With v2-sregTM, we obtain for Ca4GaSn (space group #123) a calculated energy gap of 0.0 eV. Calculations on BiFeO6PbSr (space group #216) with LDA+SOC (remark: not the ground state; doubtful: the result may owe much to the strain of another method's geometry) yield a calculated energy gap of 0.0 eV. Calculations on Fe2Ge (space group #194) with HSE06 yield a calculated energy gap of 0.0 eV. Calculations on Ag2Al2SeS3 (space group C2) with HSE06 yield a calculated energy gap of 2.9 eV. As measured, unstrained GaLaO3 (Pnma) has a band gap of 4.4 eV. Calculations on orthorhombic GaLaO3 (space group #62) (+1.5% shear, axes [001] and [010]) with DD-RSH-CAM yield a calculated energy gap of 6.7 eV. With mTASK, we obtain for YScInN3 (space group Imm2) (-1.5% biaxial strain in the (001) plane) a calculated energy gap of 2.2 eV. Calculations on Br3CsK2 (space group #139) with r2SCAN yield a calculated energy gap of 4.9 eV. Calculations on CdInLi2 (space group #216) (same cell size and shape as Li2IrIn) with AM05 yield a calculated energy gap of 0.0 eV. Measurements on unstrained SeTa2 (P4/nmm) find a band gap of 0 eV (a metal, no gap). Calculations on SeTa2 (space group #129) (uniaxially strained by +1.6% along [100]) with HSE06+D3(BJ) yield a calculated energy gap of 0.0 eV. Calculations on ZrRhSb (space group F-43m) (+1.5% biaxial strain in the (110) plane) with HSE06 yield a calculated energy gap of 1.4 eV. Measurements on MgGeO3 (Pbca) find an optical gap of 5.68 eV (polycrystal, 295 K, diffuse reflectance). With DD-RSH-CAM, we obtain for MgGeO3 (space group P21/m) a calculated energy gap of 7.0 eV. With HSE06, we obtain for Hf2S (space group #194) (under biaxial strain of +1.5% in the (0001) plane, other dimensions fixed) a calculated energy gap of 0.0 eV.